Calculated properties

| Formula | Symmetry | System | Method | Calculated energy gap [eV] | lab value |
|---|---|---|---|---|---|
| bcc Li | - | ε_biax = +0.8% in the (001) plane | WC | 0.00 | unstrained Li (bcc, Im-3m): band gap = 0 eV (a metal, no gap) |
| AlB2As3 | I-4m2 | - | GW (G0W0 from PBE) | 1.23 | - |
| hexagonal ZnS | - | - | GW (G0W0 from LDA) | 3.47 | band gap = 3.91 eV (2H, 2 K, gap at Gamma) |
| parascandolaite (KMgF3) | - | ε_biax = +2.4% in the (001) plane | HSE06 | 9.25 | - |
| ε-TaN | P-62m | +3% shear deformation between [11-20] and [1-100] | PW91 | 0.00 | unstrained TaN (ε, hexagonal, P-62m): band gap = 0 eV (a metal, no gap) |
| ZnSiN2 | R-3m | -1% biaxial strain in the (11-20) plane | mBJ | 3.69 | - |
| rock salt ZnO | Fm-3m | under 6 GPa pressure | r2SCAN | 1.72 | ZnO (hexagonal, P63mc) at ambient pressure: band gap = 3.3 eV |
| ZB GaAs | - | +2.4% strain along [110], no Poisson relaxation | GW (G0W0 from PBE) | 1.02 | unstrained GaAs (F-43m): band gap = 1.5 eV (300 K) |
| alpha-Sn | Fd-3m | ε_biax = -1.2% in the (111) plane | PBEsol | 0.00 | unstrained Sn (Fd-3m): band gap = 0 eV (at an unstated temperature) |
| NaCl-type SrSe | - | uniaxial [001] strain of +1.5% | GW (G0W0 from PBEsol) | 3.44 | unstrained SrSe (NaCl type, Fm-3m): band gap = 3.81 eV (single crystal, 2 K, indirect, X conduction band to Gamma valence band) |
| rock-salt SrTe | Fm-3m | - | HSE06@PBE | 2.40 | smallest direct gap = 3.6 eV (optical spectroscopy) |
| KTaO3 | Pm-3m | -2% biaxial strain in the (001) plane | GW (G0W0 from PBE) | 3.47 | unstrained KTaO3 (Pm-3m): band gap = 3.4 eV |